compound	symmetry	case	functional	remark	result	lab value
CsBaClI$_2$	Pmmm	in the unit cell of CsPbClI$_2$	DFT (PBEsol)	-	mean NN distance 3.234 angstrom; average Ba-site bond length (2 nearest neighbors) 2.772 angstrom	-
TaSiC$_2$	P3m1	-	PET-OMat-S (machine-learned potential)	-	V/N 12.4 Å^3/atom	-
La$_2$YLuO$_6$ (lanthanum yttrium lutetium oxide)	P3m1	+1% [0001] uniaxial strain	DFT (PBE)	-	V/N 15.1 Å^3/atom	-
wurtzite CdS	P63mc	+2.4% uniaxial strain along [0001], other dimensions held	DFT (PBEsol)	-	theoretical energy gap 0.99 eV	unstrained CdS (greenockite, P63mc): band gap = 2.4 eV
ordered Sn$_{0.125}$Si$_{0.875}$	Pm	biaxially strained by -1.5% in the (001) plane	HSE06@PBE	-	theoretical energy gap 0.72 eV	-
Si$_6$GeC$_5$	P31m	+3% [11$\bar{2}$0] uniaxial strain	DFT (PBE)	-	m$_e$* 0.32 m₀	-
ordered Cd$_{0.25}$Zn$_{0.75}$S$_{0.5}$Se$_{0.5}$	P3m1	-	DFT (PBE)	without LO-TO splitting	highest phonon wavenumber at q = 0 (without LO–TO splitting) 305 cm^-1	-
ordered Sn$_{0.2}$Si$_{0.8}$C	R3m	biaxially strained by -1.5% in the (0001) plane	DFT-LDA	-	V/N 10.8 Å^3/atom	-
HfSi$_3$C$_2$Ge$_2$	P3m1	-	rev-vdW-DF2	-	ρ$_{calc}$ 5.801 g/cm3; mean NN distance 2.081 angstrom; unit cell dimension a 3.166 angstrom; lattice parameter c 14.25 angstrom; average distance from the Hf site to the atoms in its nearest-neighbour shell 2.362 angstrom	-
Ta$_2$AlCN$_2$	Pm	-	WC	-	electronic density of states near the Fermi level (within about 0.2 eV) 0.346 states/eV per atom	-
tetragonal perovskite LaLiTi$_2$O$_6$	-	-	DFT (PBE)	-	elastic stiffness c33 303.4 GPa; elastic stiffness c44 69.11 GPa	-
fcc iron	Fm$\bar{3}$m	-	r2SCAN meta-GGA	-	net magnetic moment μ 2.82 μB/atom	Fe (fcc, Fm-3m): saturation moment per atom = 2.5 μB (film, metastable fcc, epitaxial, high-spin, lattice constant 3.65 A)
SnSi3O8	P2/m	-0.75% uniaxial strain along [001]	DFT (PBEsol)	-	theoretical lowest direct bandgap 3.022 eV	-
ordered Sn$_{0.25}$Si$_{0.75}$C	Amm2	-1.6% [100] uniaxial strain	DFT (PBE)	-	m$_e$* 0.30 m₀	-
Ag5BiS4	Cmc21	-	DFT (PBEsol)	-	ρ$_{calc}$ 7.230 g/cm3; mean NN distance 2.488 angstrom; unit cell dimension a 7.803 angstrom; b 12.18 angstrom; lattice parameter c 8.474 angstrom; average Bi-site bond length (3 nearest neighbors) 2.590 angstrom	-
Sr$_3$Ni$_{10}$O$_{17}$ (strontium nickel oxide)	C2/m	-	PBE+U	-	formation energy -1.43 eV/atom	-
RuIr2Co3	P3m1	-	MACE-MPA-0 (machine-learned potential)	without LO-TO splitting	highest phonon wavenumber at q = 0 (without LO–TO splitting) 251 cm^-1	-
Ge3Si5C4	P3m1	-	GFN1-xTB (tight binding)	without LO-TO splitting	highest phonon wavenumber at q = 0 (without LO–TO splitting) 905 cm^-1	-
wurtzite GaAs	P63mc	+2.4% biaxial strain in the (0001) plane	PBE+D3(BJ)	-	V/N 24.1 Å^3/atom	unstrained GaAs (F-43m): volume = 22.59 Å³/atom (diffraction)
PtAgPb	Imma	-	DFT (PBE)	-	electronic density of states near the Fermi level (within about 0.2 eV) 0.657 states/eV per atom	-
Y3LuO6	R3	-	DFT (PBE)	-	unit cell dimension a 5.763 angstrom; lattice parameter c 15.12 angstrom; ρ$_{calc}$ 6.160 g/cm3; mean NN distance 2.224 angstrom; min. Y–1NN distance 2.231 angstrom; longest Y–X distance (X = first-shell neighbor) 2.361 angstrom	-
ordered Mg$_{0.5}$Zn$_{0.5}$O	Pmm2	P$\bar{4}$m2 ordering	revPBE+D3(BJ)	doubtful: it includes the strain energy of another functional's geometry	total energy with respect to the Pm-ordered phase -2.180 meV/atom	-
Pb$_3$TeO$_6$	P2$_1$/m	-	DFT-LDA	-	m$_e$* 1.00 m₀	-
ordered Si$_{1.5}$Ge$_{0.5}$C	P6$_3$mc	-	r2SCAN meta-GGA	-	unit cell dimension a 3.235 angstrom; lattice parameter c 17.31 angstrom; ρ$_{calc}$ 3.831 g/cm3; mean NN distance 1.975 angstrom	-